SevenNet-0+D3(BJ) (machine-learned potential) run on Y₂ScGaN₄ (R3̄m), -3% [11̄00] uniaxial strain finished: volume = 12.3 Å³/atom
r2SCAN meta-GGA run on W₂Mo₂Se₃STe₄, 2D sheet finished: lattice constant a = 6.840 Å, lattice constant b = 11.85 Å, mean distance to the nearest neighbour = 2.556 Å, height between the outermost atoms = 3.515 Å, shortest distance from Te to its first shell of neighbours = 2.707 Å, longest distance from Te to its first shell of neighbours = 2.722 Å
GGA-PBEsol run on ZrNbCN (P4/mmm) finished: lowest optical phonon at the zone centre (negative if imaginary) = 200.2 cm⁻¹
HSE06@PBE run on CdMg₃S₄ (P3m1) finished: computed smallest direct gap = 3.160 eV
PET-OMat-S+D3(BJ) (machine-learned potential) run on SnSO₄, 2D sheet, under an in-plane biaxial strain of -1% finished: energy relative to the unstrained cell = 0.310 meV/atom, mean in-plane stress, positive in tension = -0.150 N/m
PW91 run on HfNiSi (F-43m), -0.75% biaxial strain in the (001) plane (remark: without LO-TO splitting) finished: highest zone-center phonon frequency = 310 cm-1
PET-OMAD-S (machine-learned potential) run on ZrSeTe, 2D sheet finished: mean in-plane Young's modulus of the sheet = 47.49 N/m
PET-OMat-S (machine-learned potential) run on Na6LiAgS4 (C2/m), -2% biaxial strain in the (010) plane finished: volume = 23.0 Å³/atom
GGA-PBEsol run on Na3Sb (Pmm2), +1.6% uniaxial strain along [010] finished: volume = 28.0 Å³/atom; vs experiment: unstrained Na3Sb (P63/mmc): volume = 29.48 Å³/atom (diffraction)
r2SCAN0 run on NaLaSn₂O₆ (Fm3̄m), under an applied pressure of 10 GPa finished: computed band gap = 5.54 eV
HSE06@PBE run on post-perovskite MgGeO₃ finished: computed band gap = 4.50 eV; vs experiment: MgGeO3 (Pbca): optical gap = 5.68 eV (polycrystal, 295 K, diffuse reflectance)
DFT-LDA run on wurtzite ZnS (P63mc) finished: mean electron effective mass = 0.16 m_e; vs experiment: electron mass = 0.28 m_e (experimental value quoted from Madelung's 1992 compilation)
PET-MAD-S 1.6 (machine-learned potential) run on HfReS₂Te₂ (Imm2) finished: lowest optical phonon at the zone centre (negative if imaginary) = 44.45 cm⁻¹
DFT-LDA run on InGa3S4 (P3m1) finished: hole mass (harmonic mean over directions) = 0.318 m_e
PET-MAD-S 1.6 (machine-learned potential) run on Cs₂Pb₂Cl₃IBr₂ (Pmm2), +1% biaxial strain parallel to (001) finished: volume = 41.3 Å³/atom
DFT-LDA run on WS₂ (P6₃/mmc), in the unit cell of WSe₂ finished: elastic constant C33 = 1.39 GPa, elastic constant C44 = 11.00 GPa, Poisson's ratio (Hill average) = 0.144
GGA-PBE run on Ta2O5 (Pmmn), -1.5% uniaxial strain along [010] finished: lattice constant a = 3.892 Å, lattice constant b = 12.91 Å, lattice constant c = 3.922 Å, density = 7.449 g/cm³, mean distance to the nearest neighbour = 1.903 Å, shortest distance from O to its first shell of neighbours = 1.851 Å; vs experiment: unstrained Ta2O5 (phase not stated): density = 8.2 g/cm³ (given as specific gravity)
WC+SOC run on MoS₂, 2D sheet (remark: doubtful) finished: hole mass (harmonic mean over directions) = 0.510 m_e
GGA-PBE run on Al₄PAs₃ (I4̄2m) finished: formation energy = -0.52 eV/atom
r2SCAN meta-GGA run on Sr₂PbTi₃O₉ (P4/mmm), under an applied pressure of 4 GPa finished: change in volume = -2.004 %
r2SCAN+D3(BJ) run on In₂GeSiO₇ (Cm) finished: computed band gap = 3.17 eV
DFT-LDA run on Tl2SbBi (P4/mmm) finished: formation energy = 0.04 eV/atom
GGA-PBEsol run on NiCu₂Ag (P4/mmm) finished: formation energy = 0.13 eV/atom
GGA-PBEsol run on PtAu₄ (Im3̄m) finished: density = 15.49 g/cm³, mean distance to the nearest neighbour = 2.577 Å, lattice constant a = 5.951 Å, mean distance from the Au site to its 2 nearest neighbours = 2.577 Å